Q: What does LAK give for AlMn3V2 (P4/mmm) (remark: doubtful)?
A: The near-Fermi-level density of states (DOS, window half-width ≈ 0.2 eV) is 0.405 states/eV per atom, the spin polarization ratio near the Fermi energy is 27.25 % and the largest on-site spin moment is 3.293 Bohr magnetons.

Task: estimate the HSE06 hybrid DFT result for Pt3Fe (I4/mmm) (biaxially strained by -1.5% in the (001) plane).
Answer: near-Fermi-level density of states (DOS, window half-width ≈ 0.2 eV) 0.565 states/eV per atom, spin polarization ratio near the Fermi energy -32.01 %, largest on-site spin moment 3.735 Bohr magnetons, strain energy E_s 4.818 meV/atom and mean in-plane stress (negative in compression) -3.722 GPa
When Pt3Fe (Pm-3m) is measured, the ordered moment is 3.3 μB (for Fe, in the phase with alternating ferromagnetic (110) sheets, on a bulk sample).

Task: estimate the GGA-PBEsol result for Nb2Zr2B3 (C2/m) (with the lattice vectors of Zr2Nb2C3).
Answer: near-Fermi-level density of states (DOS, window half-width ≈ 0.2 eV) 0.591 states/eV per atom

Q: What does HSE12s give for Si2Te (Cmcm)?
A: The near-Fermi-level density of states (DOS, window half-width ≈ 0.2 eV) is 0.037 states/eV per atom.

Q: What does SCAN+rVV10 give for Co3Pd2Fe3 (P3m1) (on the lattice of Co3Pd2Ge3)?
A: The near-Fermi-level density of states (DOS, window half-width ≈ 0.2 eV) is 0.697 states/eV per atom, the spin polarization ratio near the Fermi energy is -60.03 % and the largest on-site spin moment is 3.105 Bohr magnetons.

Task: estimate the GGA-PBEsol result for ZnSc2Sb4 (P-4m2) (biaxially strained by +0.8% in the (001) plane) (remark: doubtful: the k-mesh, or the interpolation on it, may be too coarse).
Answer: near-Fermi-level density of states (DOS, window half-width ≈ 0.2 eV) 0.336 states/eV per atom

Task: estimate the r2SCAN meta-GGA result for TiVAs2 (Pmc21) (with the lattice vectors of VCrAs2).
Answer: near-Fermi-level density of states (DOS, window half-width ≈ 0.2 eV) 0.661 states/eV per atom, polycrystalline shear modulus in the Voigt-Reuss-Hill approximation 104.8 GPa, E_Hill 267.2 GPa, VRH Poisson's ratio 0.275, polycrystalline P-wave velocity 6.890 km s⁻¹ and aggregate shear-wave velocity V_S 3.840 km s⁻¹

Q: What does TASK give for Ba4AsS3 (Pm-3m) (biaxially strained by +1.2% in the (111) plane)?
A: The near-Fermi-level density of states (DOS, window half-width ≈ 0.2 eV) is 0.564 states/eV per atom.

Task: estimate the DFT-LDA result for manganese germanium nitride (P63/mmc).
Answer: near-Fermi-level density of states (DOS, window half-width ≈ 0.2 eV) 0.472 states/eV per atom, spin polarization ratio near the Fermi energy 0.63 % and largest on-site spin moment 2.108 Bohr magnetons
Experimentally, MnGeN2 (phase not stated) has an ordered moment of 4.8 μB (for Mn, 4.2 K).

Task: estimate the rev-vdW-DF2 result for Fe5Pt4Ni (P4/mmm).
Answer: near-Fermi-level density of states (DOS, window half-width ≈ 0.2 eV) 0.700 states/eV per atom, spin polarization ratio near the Fermi energy -40.23 % and largest on-site spin moment 2.793 Bohr magnetons

Q: What does BLYP give for W3Co2Cu3 (P-62m)?
A: The near-Fermi-level density of states (DOS, window half-width ≈ 0.2 eV) is 0.983 states/eV per atom.

Task: estimate the PBEsol+D3 result for AgCu7 (P-6m2) (biaxially strained by +1.5% in the (10-10) plane).
Answer: near-Fermi-level density of states (DOS, window half-width ≈ 0.2 eV) 0.327 states/eV per atom